Computed values

| crystal | symmetry | case | method | remark | calculated bandgap [eV] | measured |
|---|---|---|---|---|---|---|
| La8Pt2Se2TeS3 | C2/m | ε_biax = -1.5% in the (100) plane | HISS | - | 0.00 | - |
| Pb2Cd4Se3Te3 | Cm | - | DFT (PBEsol) | - | 0.74 | - |
| GaSc3N4 | Imm2 | - | HSE06 hybrid DFT | - | 2.35 | - |
| C8H9NSe | P-1 | at 1 GPa | DD-RSH-CAM | - | 3.79 | - |
| stannite-type Cu2ZnSiTe4 | - | ε_biax = -1.5% in the (110) plane | HSE06 hybrid DFT | - | 0.95 | unstrained Cu2ZnSiTe4 (stannite, I-42m): band gap 1.47 eV (300 K, direct) |
| C7H8N4Te | P21 | at 3 GPa | HSE06+D3 | - | 1.78 | - |
| HfSn3S6Se2 | C2 | - | HSE06 hybrid DFT | - | 1.02 | - |
| Cd5OTe4 | I-4m2 | at 1.5 GPa | r2SCAN meta-GGA | - | 0.93 | - |
| Cd3Hg5O8 | P1 | at 2 GPa | HSE06+D3(BJ) | - | 1.57 | - |
| manganese aluminum boride MAB phase | - | ε_biax = +1.2% in the (001) plane | DFT (PBEsol) | - | 0.00 | unstrained Mn2AlB2 (Cmmm): band gap 0 eV (metallic, no gap) |
| Bi2Sb2SeTe5 | Cm | strained +3% in shear between [100] and [010] | HSE06@PBE | - | 0.53 | - |
| InGaAl5P7 | R3m | ε_biax = +1% in the (0001) plane | revPBE0 | - | 2.67 | - |
| Al4NP2As | Pm | in the unit cell of Ga4NP2As | r²SCANh | - | 0.61 | - |
| Mo2Ga2C | P6_3/mmc | +1.6% [0001] uniaxial strain | DFT (PBEsol) | - | 0.00 | unstrained Mo2Ga2C (P63/mmc): band gap 0 eV (metallic, no gap) |
| Ba6Bi3N2 | I4/mmm | - | HISS | doubtful: it relaxed to a cell whose proportions differ from the given one's by over 8% | 0.00 | - |
| NaZrPO5 | C2/c | ε_biax = +1.2% in the (001) plane | DD-r²SCANH | - | 7.44 | - |
| K2ZnGeSe4 | P4/nbm | - | HSE06 hybrid DFT | - | 2.37 | - |
| VSn2S3Te2Se | Cm | - | DFT-LDA | - | 0.00 | - |
| Sr2RhCdN | P4/mmm | +2% uniaxial strain along [001], other dimensions held | HSE06 hybrid DFT | - | 0.00 | - |
| AgAlP2SeS5 | P1 | - | B1WC | - | 2.81 | - |
| Cd2GeSiN4 | I-4 | - | DFT (PBEsol) | - | 1.32 | - |
| Au4Ag2Cd3 | C2/m | ε_biax = -0.8% in the (010) plane | HLE17 | - | 0.00 | - |
| C6F2N4S2 | P2_1/c | at 6 gigapascals | r²SCAN+D3(BJ) | - | 0.66 | - |
| Co6PtGe4 | P3m1 | ε_biax = +1.5% in the (0001) plane | DFT (PBEsol) | - | 0.00 | - |